Calculated properties

PET-OMAD-S (machine-learned potential) gives Ag2HgGeS2Se2 [#42] a formation enthalpy of -0.2 eV atom⁻¹.
LDA gives AgZn2AlS3O [#8] a formation enthalpy of -1.1 eV atom⁻¹.
optB86b-vdW gives Fr4ZnAsP [#160] a formation enthalpy of -0.4 eV atom⁻¹.
vdW-DF3-opt1 predicts that ScSb3Se4Te2 [Pm] has a formation enthalpy of -0.5 eV atom⁻¹.
r²SCAN gives CaSi2Al2 [#129] a formation enthalpy of -0.2 eV atom⁻¹.
HSE gives rhombohedral In2O3 a formation enthalpy of -1.6 eV atom⁻¹. When it is measured, the formation enthalpy is -925.92 kJ/mol (α, 298 K).
SevenNet-0 (machine-learned potential) gives Cd5Se4Te [R3m] a formation enthalpy of -0.6 eV atom⁻¹.
GGA-PBEsol gives AgBSeS [Cc] a formation enthalpy of -0.1 eV atom⁻¹.
LDA predicts that TiCu2 [Cmcm] (remark: doubtful: it includes the strain energy of another functional's geometry) has a formation enthalpy of -0.1 eV atom⁻¹.
GGA-PBEsol gives NaAu3TiS4 (sodium gold titanium sulfide) [#215] a formation enthalpy of -0.6 eV atom⁻¹.
vdW-DF3-opt2 gives In2Al5P3Sb4 [#160] (remark: doubtful: it includes the strain energy of another functional's geometry) a formation enthalpy of -0.2 eV atom⁻¹.
LDA predicts that Nb2ZnGa5 intermetallic [#65] has a formation enthalpy of -0.3 eV atom⁻¹.
MS2 gives RhF3 [R-3c] (remark: doubtful: it includes the strain energy of another functional's geometry) a formation enthalpy of -1.6 eV atom⁻¹. In experiments on it, the formation enthalpy is -143.6 kcal/mol (298 K).
vdW-DF gives ScRuNiZn intermetallic [#47] (remark: doubtful: it includes the strain energy of another functional's geometry) a formation enthalpy of -0.5 eV atom⁻¹.
PBEsol+D3(BJ) predicts that Mg2CdZnTe4 (magnesium cadmium zinc telluride) [#160] has a formation enthalpy of -0.5 eV atom⁻¹.
GGA-PBEsol gives WNi3 [Pm-3n] a formation enthalpy of -0.1 eV atom⁻¹.
AM05 gives HfZr2Ru3 intermetallic [#123] a formation enthalpy of -0.7 eV atom⁻¹.
rev-vdW-DF2 gives Ni10SnGe (nickel tin germanide) [#12] (remark: doubtful: it includes the strain energy of another functional's geometry) a formation enthalpy of -0.1 eV atom⁻¹.
r²SCAN gives PbHgS2 (lead mercury sulfide) [#156] a formation enthalpy of -0.3 eV atom⁻¹.
r²SCAN gives MgPbF6 (magnesium lead fluoride) [#148] a formation enthalpy of -2.8 eV atom⁻¹.
r2SCAN+rVV10 gives AuTlBr4 [C2/m] a formation enthalpy of -0.7 eV atom⁻¹.
optB88-vdW predicts that IrGe (iridium germanide) [#166] (remark: doubtful: it includes the strain energy of another functional's geometry) has a formation enthalpy of 0.0 eV atom⁻¹. Experimentally, IrGe (Pnma) has a formation enthalpy of -66.2 kJ/mol (by direct synthesis calorimetry).
r²SCAN predicts that InPO4 [I41/amd] has a formation enthalpy of -2.2 eV atom⁻¹.
r2SCAN-L gives TiTaS3Se [#156] (remark: doubtful: it includes the strain energy of another functional's geometry) a formation enthalpy of -1.3 eV atom⁻¹.